DFT results

iodyl disulfate in Pna21
functional: r2SCAN+rVV10 shifted to the HSE06 gap
lowest photon energy with direct absorption coefficient α_dir ≥ 1 μm⁻¹: 4.39 eV
calculated absorption onset relative to the band gap: 0.03 eV
lowest photon energy with direct absorption coefficient α_dir ≥ 10 μm⁻¹: 4.50 eV
direct optical absorption coefficient α at λ = 589 nm: 0.00 per μm
ideal PCE at 0.5 μm absorber thickness (direct transitions only): 0.0 %

Ca2Nb3O8 in C2/m
functional: HSE06
calculated direct gap E_g^dir: 1.37 eV

Ba2FeRhO6 in Fm-3m
functional: r2SCAN+U
CIE L*: 50
color coordinate a*: 17
CIELAB b*: -7
CIELAB chroma C*: 18

La4Pt3Ga16 in P4/mmm
functional: r2SCAN
electronic density of states N(E_F) with SO coupling: 0.27 per eV per atom

C6H12MgO14P2 in P-1
functional: r2SCAN+rVV10
mean atomic volume: 9.0 Å³/atom
measured: volume = 9.54 Å³/atom (diffraction)

ScMgAu2 in Fm-3m
functional: r2SCAN
shear elastic modulus: 38.4 GPa
Young's modulus: 103 GPa
Poisson ratio (ν): 0.34
calculated density: 10.5 g/cm^3
hydrostatic bulk modulus: 106 GPa
Ranganathan–Ostoja-Starzewski anisotropy index: 0.82

TiPdAu4 in C2/m
functional: r2SCAN
average Bader charge of Ti: 1.60 e
average Bader charge of Pd: -0.13 e
average Bader charge of Au: -0.37 e

Cd2FeI6 in C2/m
functional: HSE06
calculated direct gap E_g^dir: 2.99 eV
calculated E_g^SOC: 2.61 eV

potassium cobalt formate in P6322
functional: r2SCAN+U
Néel temperature: 14 K
mean-field ordering temperature: 20 K
asymptotic Curie temperature: -20 K
magnon bandwidth W: 3.4 meV
max. magnon speed: 2.2 km s⁻¹
magnon velocity (minimum): 1.5 km s⁻¹

Sr3InBi3 in Pnma
functional: r2SCAN+rVV10
E_form: -0.93 eV atom⁻¹

Li6CuB4O10 in P1
functional: r2SCAN
E_above_hull: 43 meV/atom
crystal binding energy relative to isolated atoms: 5.47 eV atom⁻¹
calculated density: 2.63 g/cm^3

(NH4)2SrFe(CN)6 in P21/c
functional: r2SCAN+rVV10
electron effective mass at 2° from the c axis: 3.7 mₑ
electron effective mass along [010]: 9.1 mₑ
electron effective mass at 2° from the normal to the bc plane: 22 mₑ